Compound & Symmetry & Case & Method & Calculated bandgap energy [eV] & lab value \\
\hline
monoclinic Zr3Ge3N8 & C2 & - & DFT (PBEsol) & 1.51 & - \\
WMoS2Se2 & P3m1 & +2% biaxial strain in the (0001) plane, other dimensions held & GFN1-xTB (tight binding) & 0.15 & WMoS2Se2 (alloy, P63/mmc): optical gap = 1.74 eV (nanostructure, UV-Vis absorbance) \\
trigonal ordered WS0.25Se1.75 & P3m1 & - & rev-vdW-DF2 & 0.70 & - \\
HgMgSeTe & R3m & +2.25% shear strain between [11-20] and [0001] & GW (G₀W₀@PBE) & 0.87 & - \\
rhombohedral Sb2STe2 & R3m & - & GW (G₀W₀@PBE) & 0.60 & - \\
monoclinic ordered GeS0.25Se0.75 & Pm & at 2 GPa & DFT-LDA & 0.46 & GeS0.25Se0.75 (alloy, Pnma): band gap = 1.27 eV (nanostructure, diffuse reflectance) \\
tetragonal GaSc4Y2N7 & I4mm & on the lattice of Y2Sc4InN7 & DFT (PBEsol) & 0.17 & - \\
cubic PbCsCl3 & Pm-3m & - & hybrid DFT (HSE06) & 2.77 & - \\
rhombohedral InTe & R3m & - & HSEsol & 0.75 & InTe (tetragonal TlSe-type, I4/mcm): band gap = 0.4 eV (77 K, scanning tunnelling spectroscopy) \\
trigonal Ga3P2As & P3m1 & +5.4% shear strain between [1-100] and [0001] & HSE06@PBE & 1.65 & - \\
monoclinic GaZnS2Cl & P2/m & at 4.5 GPa & hybrid DFT (HSE06) & 1.91 & - \\
PbSnO3 & Pm-3m & on the lattice of PbTiO3 & TASK & 4.41 & unstrained PbSnO3 (Fd-3m): band gap = 2.8 eV (powder, UV-vis diffuse reflectance) \\